First-principles data

DFT-PBE predicts that MgZnO2 (space group P3m1) has a min. optical phonon freq. at Γ (imag. as negative) of 128.5 1/cm, a mean electronic dielectric constant ε$_∞$ of 3.765 and a mean long-wavelength refractive index of 1.940.

DFT-PBE predicts that orthorhombic ZnMg$_{10}$As (space group Amm2) has an electronic density of states near the Fermi level (within about 0.4 eV) of 0.383 states/eV per atom.

DFT-PBE gives hexagonal Al$_3$Ir (space group P6$_3$/mmc) an atomic volume of 16 Å3/atom.

PBE0@PBE predicts that trigonal ZnHgMgTe$_3$ (space group P3m1) (-3% biaxial strain in the (0001) plane) has a calculated energy band gap of 1.7 eV.

DFT (r2SCAN) gives hexagonal ReB$_2$ (-1% uniaxial strain along [1-100]) an atomic volume of 9 Å3/atom. Experimentally, unstrained ReB2 (P63/mmc) has a volume of 9.08 Å³/atom (diffraction).

hybrid DFT (HSE06) predicts that PbRuO3 (space group Pm-3m) has a maximum local spin moment of 1.359 μ_B.

DFT-PBE predicts that half-Heusler PtTiGe (remark: without LO-TO splitting) has a top zone-centre optical mode of 236 1/cm.

hybrid DFT (HSE06) gives 1T-HfSe$_2$ (space group P-3m1) (at 4 GPa) (remark: doubtful: the step to a band edge, which was taken from another method's bands, may not hold here) a calculated min. direct gap of 1.864 eV. In the lab, HfSe2 (1T, P-3m1) at ambient pressure shows a smallest direct gap of 2.02 eV (reflectivity).